DFT results

DFT (LDA) run on MoSTe (No. 160), -0.8% biaxial strain in the (0001) plane finished: energy relative to the unstrained cell = 2.001 meV/atom, mean in-plane stress, positive in tension = -1.821 GPa
rev-vdW-DF2 run on W4SeTe7 (No. 156), -2% biaxial strain in the (0001) plane finished: strain normal to the (0001) plane = 0.991 %
DFT (PBE) run on Cs2Zn3ZrF12 (No. 166) finished: mean electron mass = 0.54 m_e
PBE+D3(BJ) run on CuGaAsCl (I212121), at 8 GPa finished: calculated band gap = 0.6 eV
MACE-MPA-0 (machine-learned potential) run on TiVSi4 (No. 22), at 3 GPa finished: volume = 13 Å³/atom
optB88-vdW run on LaIrP (No. 109), -0.75% biaxial strain in the (110) plane finished: density of states within about 0.2 eV of the Fermi level = 0.638 states/eV per atom
PET-OMat-S (machine-learned potential) run on MgPb2S2Se (No. 44), -3% biaxial strain in the (001) plane finished: volume = 24 Å³/atom
MACE-MPA-0 (machine-learned potential) run on NaPd2O3 (No. 166) finished: shear modulus (Hill average) = 14.74 GPa, Young's modulus (Hill average) = 40.23 GPa, elastic constant C11 = 109.3 GPa, elastic constant C12 = 48.00 GPa, elastic constant C13 = 21.44 GPa, elastic constant C33 = 67.73 GPa
optB88-vdW run on In4NPAs2 (No. 111) (remark: doubtful) finished: density of states within about 0.2 eV of the Fermi level = 0.072 states/eV per atom
DFT (PBEsol) run on Sn9Si3O16 (No. 21) finished: volume = 14 Å³/atom
r2SCAN+rVV10 run on Ge4Se3Te (Pm), -3% biaxial strain in the (001) plane, other dimensions held (remark: doubtful: the gap is so narrow that the bands may be crossed or inverted) finished: calculated smallest direct gap = 0.789 eV
CHGNet 0.3.0 (machine-learned potential) run on lead telluride (No. 194) (remark: without LO-TO splitting) finished: top optical phonon = 87 cm-1; vs measured: PbTe (rocksalt, Fm-3m): highest zone-centre phonon = 31.46 cm⁻¹ (296 K, inelastic neutron scattering)
DFT (PBE) run on CoSnO3 (R-3) finished: net moment = 0.0 μB/atom
DFT (r2SCAN) run on SiGe (No. 44) finished: energy of formation = 0.0 eV/atom
PBE+D3(BJ) run on gallium selenide, isolated sheet finished: energy of formation = -0.5 eV/atom
DFT (PBE) run on zinc-blende gallium phosphide (No. 216) finished: volume = 21 Å³/atom; vs measured: volume = 20.24 Å³/atom (diffraction)